DFT results

1. monoclinic MoIBr<sub>3</sub> (P2<sub>1</sub>/m): r2SCAN+rVV10 volume 32.2 Å3/atom
2. Hf2ZnBi2 (Immm): GGA-PBE volume 24.2 Å3/atom
3. orthorhombic Sr<sub>2</sub>NiH<sub>5</sub> (Pmn2<sub>1</sub>): r²SCAN volume 12.9 Å3/atom
4. tetragonal ErScCuZn (P4/nmm): GGA-PBEsol volume 18.7 Å3/atom
5. monoclinic La<sub>2</sub>NiTcO<sub>6</sub> (P2<sub>1</sub>/c): r2SCAN+U volume 12.5 Å3/atom
6. tetragonal UNI (P4/nmm): r2SCAN+rVV10 volume 24.0 Å3/atom [experimental value: volume = 24.43 Å³/atom (diffraction)]
7. hexagonal CeSi<sub>2</sub> (P6/mmm): r²SCAN volume 19.7 Å3/atom
8. Sc3NiPd2Ga3 (P-62m): r²SCAN volume 16.6 Å3/atom